Simulation summary

1. CrTi2SiC4 (space group P3m1): GGA-PBEsol calculated band-gap energy 0.0 eV
2. TiV2Sb (space group P42/mmc): r²SCAN a 5.017 angstrom, unit cell dimension c 4.969 angstrom, density 7.209 g/cm3, average distance from each atom to its closest neighbor 2.556 angstrom
3. LaAlS2 (space group Pmn21): PBEsol+D3 ΔE_f -1.6 eV/atom
4. CsGaPH (space group P3m1): rMS-RPBEl volume per atom 24 Å3/atom
5. hexagonal tungsten monocarbide, (11-20) in-plane biaxial strain of +3%, no out-of-plane cell relaxation: HSE calculated band-gap energy 0.0 eV [measured: unstrained WC (P-6m2): band gap 0 eV (a metal, no gap)]
6. BaZnAgSnGe (space group Imm2): HSE electronic density of states near the Fermi level (within about 0.2 eV) 0.262 states/eV per atom
7. SrPbTeO6 (space group P312), shear strain of +3% between the [0001] and [11-20] directions: r²SCAN strain energy per atom 1.576 meV/atom, shearing stress (τ) 1.084 GPa
8. GaAl3B2As6 (space group P3m1): r²SCAN+D3(BJ) calculated minimum vertical band gap 0.480 eV
9. CsSbTe2 (space group R-3m): PET-OMAD-S+D3(BJ) (machine-learned potential) ΔE_f -0.5 eV/atom
10. WMoS4 (space group P-6m2): GFN1-xTB (tight binding) (remark: doubtful: it relaxed to a cell whose proportions differ from the given one's by over 8%; without LO-TO splitting) top zone-centre optical mode 445 cm^-1
11. Co5Si (space group Cmmm): PBEsol+SOC net spin moment 0.9 μ_B/atom
12. rhombohedral dibismuth tritelluride: LDA lowest Γ-point phonon frequency excluding acoustic modes (imaginary reported as negative) 42.72 cm^-1
13. NaAgAl2S4 (space group I-4): GGA-PBEsol lowest Γ-point phonon frequency excluding acoustic modes (imaginary reported as negative) 56.12 cm^-1
14. Fe6BGe2 (space group P-62m): HISS (remark: doubtful: the cell isn't fully relaxed) calculated band-gap energy 0.0 eV
15. ordered In0.25Al0.75Sb (space group Pmm2): HSE calculated minimum vertical band gap 1.663 eV
16. Na2MgCl4 (space group Cmmm): BEEF-vdW volume per atom 25 Å3/atom
17. magnesium monosulfide (MgS) (space group R3m): r²SCAN calculated band-gap energy 4.1 eV
18. BaMg2AgSi (space group I4mm): PET-OMAD-S (machine-learned potential) lowest Γ-point phonon frequency excluding acoustic modes (imaginary reported as negative) 88.85 cm^-1
19. CaMg3H4P4 (space group P2): r²SCAN (remark: doubtful: it relaxed to a cell whose proportions differ from the given one's by over 8%) incompressibility 29 GPa
20. Al4N3P (space group P-43m), under an applied pressure of 16 GPa: PET-OMat-S (machine-learned potential) Tr(κ_L)/3 at 300 K 66.34 W/(m K), mean κ_lat of the monoisotopic crystal at T = 300 K 66.37 W/(m K)
21. gallium mononitride (GaN) (space group R3m), biaxially strained by +0.8% in the (0001) plane: TASK calculated band-gap energy 2.7 eV [measured: unstrained GaN (wurtzite, P63mc): band gap 3.4 eV (optical)]
22. K2CdSnS4 (space group I-4), under an applied pressure of 0.5 GPa: optB88-vdW volume per atom 28 Å3/atom
23. Sb3AlN3As (space group Pm): PET-MAD-S 1.6 (machine-learned potential) lowest Γ-point phonon frequency excluding acoustic modes (imaginary reported as negative) 46.97 cm^-1
24. Ta4AlW5 (space group P4/mmm), biaxially strained by -0.5% in the (001) plane: r²SCAN lowest Γ-point phonon frequency excluding acoustic modes (imaginary reported as negative) 44.89 cm^-1
25. ordered Sr0.5Ca0.5O (space group R-3m), biaxially strained by -4.5% in the (11-20) plane: GGA-PBEsol (remark: without LO-TO splitting) top zone-centre optical mode 484 cm^-1
26. Mo3Sn (space group P4/mmm): N12 lowest Γ-point phonon frequency excluding acoustic modes (imaginary reported as negative) -78.25 cm^-1
27. Cd4SnS5 (space group I4/mmm), under an applied pressure of 2 GPa: r²SCAN lowest Γ-point phonon frequency excluding acoustic modes (imaginary reported as negative) 42.69 cm^-1
28. Mg2PbSnTe4 (space group P2/m): r²SCAN lowest Γ-point phonon frequency excluding acoustic modes (imaginary reported as negative) 37.12 cm^-1
29. Ba3Sr4O7 (space group Immm): r²SCAN (remark: without LO-TO splitting) top zone-centre optical mode 441 cm^-1
30. CsMgBiBr6 (space group P312): GGA-PBEsol volume per atom 39 Å3/atom
31. InGa2N3 (space group P3m1), (0001) in-plane biaxial strain of +2.4%, no out-of-plane cell relaxation: ωB97X calculated band-gap energy 6.0 eV
32. zinc monosulfide (ZnS) (space group R3m): HSE calculated minimum vertical band gap 3.427 eV [measured: ZnS (zinc blende, F-43m): band gap 3.68 eV (direct, bulk)]